Simulation summary

With r2SCAN, we obtain for InAl7As5P3 in R3m (remark: without LO-TO splitting) a maximum zone-center phonon frequency (no LO-TO splitting) of 457 cm^-1.
With SevenNet-l3i5 (machine-learned potential), we obtain for NiAsTe in Pmn21 (remark: without LO-TO splitting) a maximum zone-center phonon frequency (no LO-TO splitting) of 231 cm^-1.
With HSE12, we obtain for SrNiAuCd in R3m (remark: without LO-TO splitting) a maximum zone-center phonon frequency (no LO-TO splitting) of 180 cm^-1.
Calculations on TaS2 in R-3m (-0.8% biaxial strain in the (0001) plane) with rVV10 (remark: without LO-TO splitting) yield a maximum zone-center phonon frequency (no LO-TO splitting) of 364 cm^-1. In experiments on unstrained TaS2 (2H, P63/mmc), the highest zone-centre phonon is 400 cm⁻¹ (Raman spectroscopy).